Calculated properties

DFT-PBEsol run on InPO4 (indium phosphate) (I4_1/amd) finished: V/N = 11.1 Å³/atom [expt.: InPO4 (Cmcm): volume 11.75 Å³/atom (diffraction)]
DFT-HSE06 run on TeSnO4 (P2_13) finished: V/N = 18.3 Å³/atom
WC run on LiGaH (R-3m) finished: V/N = 14.0 Å³/atom
DFT-PBEsol run on Rh2ZnAl (P4/mmm) finished: V/N = 13.1 Å³/atom
r2SCAN+SOC run on RhCu2Al4 (R-3m) finished: V/N = 14.3 Å³/atom
DFT-r2SCAN run on YScIn2N4 (I-4m2) finished: V/N = 12.9 Å³/atom
DFT-PBEsol run on Ag2ZnSiO4 (Pc), [001] axis strained uniaxially by +1% finished: V/N = 12.8 Å³/atom [expt.: unstrained Ag2ZnSiO4 (Pc): volume 12.98 Å³/atom (diffraction)]
r2SCAN+rVV10 run on HgP2 (P-3m1) finished: V/N = 22.9 Å³/atom